Simulation summary

GGA-PBEsol run on B2 nickel monoaluminide (space group Pm-3m), (110) facet, 10.1 Å film finished: workfunction = 4.85 eV; vs experiment: work function = 4.8 eV (single crystal, (110) face)
GGA-PBEsol run on Ti3HfO8 (space group Immm), neutral V_O center (site 1 of 3), 36-atom cell finished: theoretical largest spacing between adjacent energy levels near the Fermi level = 2.462 eV, theoretical gap between the highest occupied and lowest unoccupied levels = 0.000 eV
PBE+D3(BJ) run on Ga3InSe4 (space group Cm), 2D sheet, 2 layers (remark: doubtful) finished: E_vac − E_VBM = 5.45 eV
GGA-PBEsol run on In2SbAs (space group Cm) finished: shortest interatomic contact = 2.624 Å
GGA-PBE run on chromium monoantimonide, (10-10)-oriented film, about 10 Å thick, with As for the outermost Sb finished: workfunction = 4.73 eV
PBEsol+D3(BJ) run on Ga2SeS (space group R3m), sheet, 2 layers (remark: doubtful) finished: E_vac − E_VBM = 5.48 eV
PBE+D3(BJ) run on CuMgClBr3 (space group Cm), 2D sheet, 1 layer (remark: doubtful) finished: E_vac − E_VBM = 6.52 eV
GGA-PBEsol run on VCr3 (space group Fm-3m) finished: ΔEf = -0.07 eV atom⁻¹
GGA-PBEsol run on LiBGeO4 (space group I-4), (100) facet, 6.8 Å film finished: γ_surf = 1.24 J/m2
r²SCAN run on Al2La2I (space group P63/mmc), neutral V_I center, 30-atom cell finished: mean outward NN displacement Δr around the defect = -0.057 Å, maximum host-atom displacement = 0.061 Å
PBE0@PBE run on cubic BaCl2 (space group Fm-3m), (111) surface, 4.3 Å film finished: theoretical bandgap = 7.06 eV
optB88-vdW run on In2SeS (space group P63mc) (remark: doubtful: it includes the strain energy of another functional's geometry) finished: ΔEf = -0.55 eV atom⁻¹